MgBi2O6 (#136), Au_Mg, 1 of 4 replaced by r2SCAN+rVV10 → largest atomic spin magnetic moment 0.453 μB
CaMg4Rh (#51), Ag_Mg (6-fold site), 1 of 16 replaced by r2SCAN meta-GGA → electronic density of states near the Fermi level (within about 0.4 eV) 0.480 states/eV per atom
LaSc2Ga4 (#71) by PET-MAD-S 1.6 (machine-learned potential) → volume per atom 21.7 Å^3/atom
Co2Sn13 (P-1), Pb substituting for Sn (site 1 of 7), 1 in 26 by vdW-DF3-opt2 (remark: doubtful: it includes the strain energy of another functional's geometry) → ΔE_sub 0.31 eV
Nb5Cr4Fe (110) surface (#123), d_slab = 4.3 Å by HSE06 hybrid DFT (remark: doubtful: it includes the strain energy of another functional's geometry) → specific surface energy 2.00 J m⁻²
MoBiO4 (Pnc2), (010) surface, 8.1 Å film by optB86b-vdW → largest atomic spin magnetic moment 2.172 μB
VNi6Ge6 (#191) by PET-OMat-S (machine-learned potential) → isotropic shear modulus μ (Hill approximation) 55.54 GPa, Young's modulus (Voigt–Reuss–Hill average) 147.7 GPa, second-order elastic constant C11 189.3 GPa, second-order elastic constant C12 110.3 GPa, second-order elastic constant C13 105.5 GPa, second-order elastic constant C33 309.2 GPa
Na3ScF6 (P21/c), Ti substituting for Sc, 1 in 4 by r2SCAN+D3(BJ)-ATM → total magnetization of the cell 1 μB, largest atomic spin magnetic moment 0.774 μB
NbCl2BrI (#71), V_Br^{0}, 30-atom simulation cell by r2SCAN+D3(BJ) → total magnetization of the cell 3 μB, largest atomic spin magnetic moment 0.674 μB
K2NaAg3C6N6 (#162), V_Ag^{0}, 36-atom simulation cell by GGA-PBEsol → total magnetization of the cell 1 μB, largest atomic spin magnetic moment 0.175 μB
Sn5SSe4 (C2/m) by GGA-PBEsol (remark: without LO-TO splitting) → maximum zone-center phonon frequency (no LO-TO splitting) 174 1/cm
MgLaY, (100) film, about 8 Å thick by GGA-PBEsol → workfunction 3.04 eV
FeCuIr4Al8 (#47) by GGA-PBEsol → formation enthalpy -0.59 eV atom⁻¹
Ca3PdNi (P21/m), (010) surface, 4.2 Å film by PET-OMat-S (machine-learned potential) → specific surface energy 0.60 J m⁻²
CaH2PbO2Br2 (Cm), (010) surface, 7.8 Å film by r2SCAN meta-GGA → calculated direct gap E_g,dir 3.916 eV
Rh3Sn7 (#229), V_Sn^{0} (4-fold site), 40-atom simulation cell by HSE06 hybrid DFT → electronic density of states near the Fermi level (within about 0.4 eV) 0.290 states/eV per atom
TaMo (001) surface (#47), d_slab = 11.4 Å by DFT-LDA → electronic density of states near the Fermi level (within about 0.2 eV) 0.767 states/eV per atom
MoP2 (Cmc21), (100) surface, 6.2 Å film by HSE06 hybrid DFT → calculated energy gap 0.00 eV [lab value: bulk MoP2 (orthorhombic Cmc21): band gap = 0 eV (metallic, no gap)]
AuCrTe2 (11-20) surface (#166), d_slab = 7.9 Å by HSE12s → largest atomic spin magnetic moment 3.738 μB
MoNi2 (#191) by r2SCAN meta-GGA → electronic density of states near the Fermi level (within about 0.4 eV) 1.068 states/eV per atom
CaGa2Sn (#62), Bi_Sn, 1 of 8 replaced by GGA-PBEsol (remark: doubtful) → electronic density of states near the Fermi level (within about 0.4 eV) 0.303 states/eV per atom
Ba2SrTaO6 (010) surface (#12), d_slab = 6.0 Å by DFT-LDA → workfunction 4.53 eV
Hf2Nb2WC5 (R3m), O substituting for C (next to 3 Hf and 3 W), 1 in 20 by r2SCAN+D3(BJ)-ATM → electronic density of states near the Fermi level (within about 0.4 eV) 0.276 states/eV per atom
Pb3Ga3Ge2SbO14 (P321), neutral Sb-on-Ga antisite, 46-atom cell by DD-r2SCANH → calculated widest DOS gap near the Fermi level E_F 4.678 eV, calculated HOMO-LUMO energy gap ΔE_HL 4.678 eV
Li2Ga2Se3S (#5) by HSE06 hybrid DFT → calculated energy gap 3.42 eV
Ba3Sr3Ge2O2 (#166) by r2SCAN meta-GGA → compression modulus 46 GPa
PbF3 (001) surface (#225), d_slab = 18.0 Å by PET-MAD-S 1.6 (machine-learned potential) → specific surface energy 0.19 J m⁻²
Hf6N5 (#12) by r2SCAN meta-GGA → calculated energy gap 0.00 eV
Pd17PtTe12 (#38) by r2SCAN meta-GGA → a 7.953 Å, unit-cell edge length b 11.71 Å, lattice constant c 12.79 Å
Ti5Co3 (P63/mcm), neutral Ti interstitial, 32-atom cell, Co-rich by vdW-DF-C09 (remark: doubtful: it includes the strain energy of another functional's geometry) → formation energy E_f 1.65 eV
Sr2Mg2SiGe (#99), N_i^{0}, 24-atom simulation cell by r2SCAN meta-GGA → electronic density of states near the Fermi level (within about 0.4 eV) 0.246 states/eV per atom
CoRhAs2P2 (Pc) by r2SCAN meta-GGA (remark: doubtful: two programs disagree under PBEsol) → 589 nm extinction coefficient 1.584